First-principles data

crystal	space group	case	method	result	experiment
chalcopyrite copper indium telluride	-	-3% uniaxial strain parallel to [100]	r²SCAN	calculated direct gap Eg,dir 0.360 eV	unstrained CuInTe2 (chalcopyrite, I-42d): band gap = 0.95 eV (298 K)
Cd₃SrS₄	P4/mmm, tetragonal	-	HSE	calculated direct gap Eg,dir 1.714 eV	-
Sn₂TiHfC₄	P3m1, trigonal	-	DD-PBE0	calculated direct gap Eg,dir 1.784 eV	-
HSbS₂	C2/m, monoclinic	under biaxial strain of +1.6% in the (010) plane	PBEsol+D3(BJ)	calculated direct gap Eg,dir 1.115 eV	-
h-boron nitride	P6₃/mmc, hexagonal	-	rev-vdW-DF2	calculated direct gap Eg,dir 4.566 eV	BN (hexagonal (layered), P63/mmc): smallest direct gap = 6.42 eV (film, 300 K, photocurrent excitation spectroscopy)
Sn₄S₆SeTe	R3m, rhombohedral	-	r²SCAN	calculated direct gap Eg,dir 0.581 eV	-
GaFrO₂	I-42d, tetragonal	-	GGA-PBEsol	calculated direct gap Eg,dir 2.804 eV	-
AgCaSCl	R-3m, rhombohedral	in the unit cell of CaAgSeCl	r²SCAN+D4	calculated direct gap Eg,dir 2.225 eV	-
ZnCa₂O₂ClBr	I4mm, tetragonal	-	HISS	calculated direct gap Eg,dir 5.259 eV	-
Sr₂BaO₃	P-3m1, trigonal	-	HSE	calculated direct gap Eg,dir 4.179 eV	-
magnesium ditelluride (MgTe₂)	Pnnm, orthorhombic	-	HISS+SOC	calculated direct gap Eg,dir 1.784 eV	-
Ge₅Si₃	Cm, monoclinic	-	HSE	calculated direct gap Eg,dir 1.306 eV	-
CaClI	C2/m, monoclinic	-	HISS	calculated direct gap Eg,dir 5.819 eV	-
In₃BP₄	P-4m2, tetragonal	-	r²SCAN0	calculated direct gap Eg,dir 1.770 eV	-
Ta₂La₄Na₂S₁₁O	P1, triclinic	-	HSE	calculated direct gap Eg,dir 2.406 eV	-
GaAlAs2	P21/m	-	HSE	calculated direct gap Eg,dir 0.901 eV	-
AlIn₃As₃Sb	Pm, monoclinic	-	HSE	calculated direct gap Eg,dir 0.316 eV; hole eff. mass (directional harmonic avg.) 0.092 m_0	-
Cu2ZnY2Se5	Cm	on the lattice of Cu2ZnIn2Se5	HSE	calculated direct gap Eg,dir 1.684 eV	-
SrBaTe₂	P4/mmm, tetragonal	2 GPa	B3PW91	calculated direct gap Eg,dir 2.676 eV	-
Ag2HfCl6	R-3	-	DFT-LDA	calculated direct gap Eg,dir 2.975 eV	-
Al₂Ga₂N₃P	Cmm2, orthorhombic	under biaxial strain of +0.5% in the (001) plane	TPSSh	calculated direct gap Eg,dir 0.738 eV	-
WSTe	R3m, rhombohedral	under biaxial strain of -1% in the (0001) plane	HSE06+D3(BJ)	calculated direct gap Eg,dir 2.065 eV	-
Mo₃WS₆Te₂	P3m1, trigonal	-	MS0	calculated direct gap Eg,dir 1.313 eV	-
CuAu-ordered copper indium sulfide	P-4m2, tetragonal	+3% equibiaxial strain in (100), other strain components zero	HSE	calculated direct gap Eg,dir 1.010 eV; E_strained − E_unstrained 17.99 meV/atom; mean biaxial stress (tension positive) 4.165 GPa	unstrained CuInS2 (I-42d): band gap = 1.53 eV (bulk)